Compound & Symmetry & System & Method & Remark & Result & lab value \\
\hline
Ba2Ag3In4Ga & C222, no. 21 & lead substitutional on indium (PbIn) (site 3 of 3), 1/12 substitution & r2SCAN+rVV10 & doubtful: it includes the strain energy of another functional's geometry & ΔE_sub 0.08 eV & - \\
Y4SiAs2Se & I-4m2, no. 119 & bismuth substitutional on selenium (BiSe), 1/8 substitution & HSE06 & - & N(E) within ~0.4 eV of EF 0.172 states/eV per atom & - \\
TaW2Mo3C3 & Cm & - & OFR2 & - & N(E) within ~0.4 eV of EF 0.460 states/eV per atom & - \\
MgSc3Zn & Cmcm, no. 63 & (110) slab, 9.1 Å thick & HSE06 & doubtful: it includes the strain energy of another functional's geometry & surface energy σ 1.28 J/m² & - \\
Sc4PdAu2Ga & R-3m, no. 166 & zinc substitutional on gallium (ZnGa), 1/4 substitution & OFR2 & - & N(E) within ~0.4 eV of EF 0.693 states/eV per atom & - \\
NbCo5 & Cmmm, no. 65 & - & SCAN+rVV10 & - & N(E) within ~0.2 eV of EF 0.480 states/eV per atom; spin polarization near EF -44.95 %; largest atomic spin magnetic moment 1.695 Bohr magnetons & - \\
orthorhombic AgCNS & Pnnm & In substituting for Ag, 1 in 8 & TPSSh & - & calculated largest energy gap near the Fermi level 3.453 eV; calculated E_LUMO − E_HOMO 3.453 eV & AgCNS (C2/c): band gap = 3.4 eV (powder, nanostructure, diffuse reflectance) \\
CaLaCuTe3 & P21/m, no. 11 & (110) slab, 7.7 Å thick & r2SCAN+rVV10 & - & surface energy σ 0.58 J/m² & - \\
Mg2GeSe4 & Fd-3m, no. 227 & - & WC & doubtful: it includes the strain energy of another functional's geometry & E_form -0.74 eV per atom & - \\
SiGe5O12 & Cm & - & rigid-ion Morse (force field) & - & V/N 14.4 Å^3/atom & - \\
Mo2Mn2VCo & C2/m & - & r2SCAN+rVV10 & - & V/N 12.4 Å^3/atom & - \\
As14AuTe20 & R3 & - & MS1 & - & calculated E_LUMO − E_HOMO 0.000 eV & - \\